First-principles data

| Crystal | Symmetry | System | Method | Remark | Result | expt. |
|---|---|---|---|---|---|---|
| K2S | Fm-3m | - | DFT (LDA) | - | volume per atom 30.7 Å^3/atom | volume 33.65 Å³/atom (diffraction) |
| HfSSe | P2_1/m | -1.6% strain applied along the [001] axis | GW (G0W0 from PBE) | - | calculated band gap 1.14 eV | - |
| tin iron tantalum oxide Sn2FeTaO6 | Fm-3m | - | SevenNet-l3i5 (machine-learned potential) | not the ground state | volume per atom 12.9 Å^3/atom | - |
| Zn3SbAs | Cmme | under 1.5 GPa | DFT-PBEsol | - | lattice parameter a 7.705 Å; b-axis lattice constant 8.899 Å; cell length c 6.218 Å; density 6.120 g cm⁻³; average nearest-neighbor distance 2.532 Å; average Zn-site bond length (8 nearest neighbors) 2.817 Å | - |
| GeCSi6 | R3 | biaxially strained by -1% in the (0001) plane | GFN1-xTB (tight binding) | - | density of states within about 0.2 eV of the Fermi energy 0.223 states/eV per atom; E_strain 1.466 meV per atom; mean biaxial stress (tension positive) -1.343 GPa | - |
| lanthanum nickel silicide La2NiSi6 | Amm2 | - | PET-OMat-S (machine-learned potential) | - | ΔEf -0.47 eV/atom | - |
| Sn3TeSe5 | P3m1 | - | r2SCAN+rVV10 | - | density of states within about 0.2 eV of the Fermi energy 0.146 states/eV per atom | - |
| lead tellurite | P2_1/m | -1% strain applied along the [010] axis | WC | - | calculated min. direct gap 2.468 eV | - |
| Mo2SSe2Te | P3m1 | biaxially strained by +1.5% in the (0001) plane | rSCAN | - | directionally averaged hole effective mass (harmonic mean) 0.830 m_0 | - |
| PZT 50/50 | P4mm | biaxially strained by -1% in the (100) plane | DFT-PBEsol | - | directionally averaged hole effective mass (harmonic mean) 0.514 m_0; E_strain 2.066 meV per atom; mean biaxial stress (tension positive) -2.197 GPa | - |
| strontium calcium titanium oxide SrCaTi2O6 | I-42m | -3.6% biaxial (001) strain at constant perpendicular cell length | BLYP | - | calculated min. direct gap 2.486 eV | - |
| Mo3VS7Se | P3m1 | -1.5% biaxial (0001) strain at constant perpendicular cell length | rev-vdW-DF2 | - | average nearest-neighbor distance 2.395 Å; shortest Se–neighbor distance in the first coordination shell 2.518 Å; longest center-to-vertex distance in the Se coordination polyhedron 2.518 Å | - |
| K2NiF4-type potassium tetrafluoromanganate(II) | - | biaxially strained by -1% in the (001) plane | SevenNet-l3i5+D3(BJ) (machine-learned potential) | - | E_strain 0.890 meV per atom; mean biaxial stress (tension positive) -0.872 GPa | - |
| tantalum vanadium nitride TaVN2 | P-6m2 | +2.4% biaxial (10-10) strain at constant perpendicular cell length | DFT-PBE | doubtful | density of states within about 0.2 eV of the Fermi energy 0.081 states/eV per atom; E_strain 27.66 meV per atom | - |
| HfSi2O6 | C222 | under +3.6% shear between [100] and [001] | GLLB-SC | - | me* 0.61 m_0 | - |
| In2Ga2Se3Te | Fmm2 | under +5.4% shear between [010] and [001] | DFT-PBEsol | - | E_strain 3.050 meV per atom; shearing stress 0.772 GPa | - |